Simulation summary

## VB2 (P63/mmc)
MACE-MPA-0 (machine-learned potential) results
volume: 8.4 Å³ per atom
measured: VB2 (P6/mmm): volume = 7.93 Å³/atom (295 K, diffraction)